| Formula | Space group | Functional | Remark | Top optical phonon [cm⁻¹] | measured |
|---|---|---|---|---|---|
| tetragonal MgPt₅P | P4/mmm | r2SCAN | without LO-TO splitting | 333 | - |
| Fe6GeSi | P4/mmm | r2SCAN | without LO-TO splitting | 340 | - |
| orthorhombic Zr₄N | Cmce | r2SCAN | without LO-TO splitting | 535 | - |
| monoclinic LiTf | P2₁/c | r2SCAN+rVV10 | without LO-TO splitting | 1349 | - |
| cubic TlBa₂SbO₆ | Fm3̄m | r2SCAN | has imaginary modes; without LO-TO splitting | 731 | - |
| Tl2Nb3Br9 | C2/m | r2SCAN+rVV10 | without LO-TO splitting | 290 | - |
| tetragonal ReGaSi | P4/nmm | r2SCAN | without LO-TO splitting | 448 | - |
| tetragonal CuAl₃P₂Se₂ | P4̄m2 | r2SCAN | without LO-TO splitting | 455 | - |
| beta-BiB3O6 | P21/c | r2SCAN | without LO-TO splitting | 1448 | BiB3O6 (C2): highest zone-centre phonon 1484 cm⁻¹ (single crystal, 300 K, polarized infrared reflectivity) |
| tetragonal NaCuC₂ | P4/mmm | r2SCAN | without LO-TO splitting | 1998 | - |
| monoclinic Ca₂NiPtO₆ | P2₁/c | r2SCAN+U | without LO-TO splitting | 608 | - |
| 2H-YCuO₂ | - | r2SCAN | without LO-TO splitting | 733 | - |
| orthorhombic La₃FeO₆ | Cmc2₁ | r2SCAN+U | without LO-TO splitting | 638 | - |
| monoclinic BaP₃ | C2/m | r2SCAN+rVV10 | without LO-TO splitting | 450 | - |
| orthorhombic rubidium fluoroborate | Pnma | r2SCAN | without LO-TO splitting | 1160 | - |
| trigonal SrCa₂Sb₂ | P3̄m1 | r2SCAN+rVV10 | without LO-TO splitting | 196 | - |